DFT results

Compound	Space group	Case	Functional	Remark	Volume [Å³ per atom]	expt.
KMg$_{2}$Cd$_{2}$Bi$_{3}$	No. 166	-	DFT (LDA)	doubtful: the cell isn't fully relaxed	30.5	-
Sn$_{2}$CGe	No. 186	-1.2% biaxial strain in the (10-10) plane	DFT-PBEsol	-	21.4	-
β-Lu$_{2}$Si$_{2}$O$_{7}$	-	at 4 GPa	PBE0-1/3	-	12.2	Lu2Si2O7 (C2/m) at ambient pressure: volume = 12.51 Å³/atom (293 K, diffraction)
Mg$_{2}$Cd$_{4}$SeTe$_{5}$	No. 156	-	DFT (LDA)	-	31.4	-
Cs$_{2}$TeCl$_{2}$Br$_{4}$	No. 139	-	DFT (LDA)	-	31.4	-
BeHgZn2S4	R3m	-	hybrid DFT (HSE06)	-	19.9	-
BaCuZnAs2	I-4m2	-	SevenNet-l3i5 (machine-learned potential)	-	22.2	-
BaSr2Cu	P4mm	-	DFT (r2SCAN)	-	41.9	-
PbCd$_{5}$Te$_{6}$	No. 146	-	DFT (LDA)	-	35.2	-
PtTeF2	P21/m	-	r2SCAN+rVV10	-	17.1	-
TaMoGe2Si2	Amm2	-	HSE03	-	14.7	-
NiCuIn$_{4}$	No. 123	at 6 GPa	hybrid DFT (HSE06)	-	19.0	-